Na3Fe3(PO4)4 (C2/c): calculated and measured properties

Volume: calculated: r2SCAN+U 12.79 Å³/atom | experiment: 12.72 Å³/atom (diffraction)